[HSEsol] KHgAs [P63/mmc, hexagonal]: volume per atom = 29.3 Å³ per atom; vs lab value: volume 29.24 Å³/atom (diffraction)
[DFT-r2SCAN] KPt4Ge2 [I41/amd, tetragonal]: magnetic moment per atom = 0.00 μ_B/atom
[DFT-r2SCAN] HfNi3B2 [P6222, hexagonal]: volume per atom = 10.2 Å³ per atom
[DFT-r2SCAN] ScTiCo2 [Fm-3m, cubic]: crystal density = 6.10 g cm⁻³, formation energy with respect to competing phases = 33 meV/atom, cohesive energy = 4.88 eV atom⁻¹, DOS at the Fermi level = 0.36 per eV per atom
[DFT-PBE] CrMnPt2 [I4/mmm, tetragonal]: heat of formation = -0.41 eV atom⁻¹
[DFT-r2SCAN] Sr2YSbO6 [P21/c]: crystal density = 5.69 g cm⁻³, formation energy with respect to competing phases = -72 meV/atom, cohesive energy = 5.67 eV atom⁻¹
[DFT-r2SCAN] K8Na2O5 [I4/m, tetragonal], spin-restricted: volume per atom = 19.9 Å³ per atom
[DFT-r2SCAN] Li4GeO4 [C2/c]: volume per atom = 10.9 Å³ per atom; vs lab value: Li4GeO4 (Cmcm): volume 9.60 Å³/atom (diffraction)